Simulation summary

Within PBEsol, FeGe<sub>3</sub>Mn<sub>2</sub> (Cmmm) is found to have a mean atomic volume of 14 Å³ per atom.
S<sub>3</sub>Sb<sub>2</sub>Sc<sub>2</sub>Se<sub>3</sub> (Pm) was studied in r2SCAN+rVV10, where its mean atomic volume equals 25 Å³ per atom.
triclinic NbS<sub>3</sub> was studied in rev-vdW-DF2, where its mean atomic volume equals 19 Å³ per atom.
BaBr<sub>3</sub>CaCl<sub>4</sub>Cs<sub>4</sub>I (Amm2) was studied in PBEsol, where its mean atomic volume equals 41 Å³ per atom.
Within PET-OMat-S+D3(BJ) (machine-learned potential), HgSeTe<sub>4</sub>Zn<sub>4</sub> (R3m) is found to have a mean atomic volume of 28 Å³ per atom.
Within r2SCAN, BaF<sub>6</sub>Si (R-3m) is found to have a mean atomic volume of 13 Å³ per atom. Experimentally, BaF6Si (R-3m) has a volume of 13.08 Å³/atom (diffraction).
Within r2SCAN, Fe4As4SbP3 (Cm) is found to have a mean atomic volume of 15 Å³ per atom.
Within optB88-vdW, Cu2HgSnS4 (Pmn21) is found to have a mean atomic volume of 22 Å³ per atom.
BrCl<sub>3</sub>H<sub>4</sub>Yb<sub>4</sub> (I4mm) was studied in HSE06, where its mean atomic volume equals 19 Å³ per atom.
Ge<sub>5</sub>S<sub>2</sub>Se<sub>2</sub>Te (R3m) was studied in PBEsol, where its mean atomic volume equals 22 Å³ per atom.
Within PBEsol, AlInN<sub>3</sub>Sc (C2/c) is found to have a mean atomic volume of 11 Å³ per atom.
Within r2SCAN, BiCHf<sub>2</sub> (P6<sub>3</sub>/mmc) is found to have a mean atomic volume of 18 Å³ per atom.
Within PET-MAD-S 1.6 (machine-learned potential), Ge<sub>2</sub>SeSn<sub>2</sub>Te<sub>3</sub> (Cm) is found to have a mean atomic volume of 29 Å³ per atom.
Within PBEsol, Al<sub>2</sub>Cu<sub>4</sub>Ni (Cm) is found to have a mean atomic volume of 12 Å³ per atom.
Ba2MgBi2 (Ibam) was studied in r2SCAN, where its mean atomic volume equals 40 Å³ per atom.
LaPt4Si (Cmmm) was studied in PBEsol, where its mean atomic volume equals 18 Å³ per atom.
Within HSE06, Cd<sub>2</sub>MgSe<sub>5</sub>Zn<sub>2</sub> (R3m) is found to have a mean atomic volume of 26 Å³ per atom.
Within PBEsol, MnSe<sub>6</sub>Sr<sub>2</sub>Ti (P-3m1) is found to have a mean atomic volume of 23 Å³ per atom.
Within PBEsol, AlGa<sub>2</sub>InMn<sub>2</sub> (Amm2) is found to have a mean atomic volume of 17 Å³ per atom.
HfMoO5 (C2/c) was studied in r2SCAN+D3(BJ), where its mean atomic volume equals 15 Å³ per atom.
Within PBEsol, Fe<sub>5</sub>GaIr<sub>5</sub>Ni (P1) (remark: not the ground state) is found to have a mean atomic volume of 13 Å³ per atom.
Within SevenNet-0 (machine-learned potential), AgPdSc (Cmcm) is found to have a mean atomic volume of 18 Å³ per atom.
Within PBEsol, Cs8K2Cu2O4TeS (I4/mmm) is found to have a mean atomic volume of 34 Å³ per atom.
C<sub>4</sub>Ge<sub>5</sub>Si (Cm) was studied in r2SCAN, where its mean atomic volume equals 13 Å³ per atom.
Within PBEsol, GaInTe<sub>3</sub> (Cc) is found to have a mean atomic volume of 33 Å³ per atom.
Within PET-MAD-S 1.6 (machine-learned potential), CuNi<sub>2</sub>Sn<sub>4</sub> (R-3m) is found to have a mean atomic volume of 19 Å³ per atom.
AgAuLa<sub>4</sub>Li<sub>2</sub>O<sub>4</sub>Se<sub>4</sub> (I-42m) was studied in HSE06, where its mean atomic volume equals 19 Å³ per atom.
Within PBEsol, GeO<sub>10</sub>Sb<sub>3</sub>Sn (C2) is found to have a mean atomic volume of 13 Å³ per atom.
RbScGeBr6 (P312) was studied in PBEsol, where its mean atomic volume equals 36 Å³ per atom.
Within PBEsol, Ti6Sn2Pt (P-62m) is found to have a mean atomic volume of 18 Å³ per atom.
Within PBEsol, N<sub>4</sub>TaW<sub>3</sub> (P-6m2) is found to have a mean atomic volume of 10 Å³ per atom.
GeO<sub>3</sub>Sn (R-3) was studied in rVV10, where its mean atomic volume equals 15 Å³ per atom.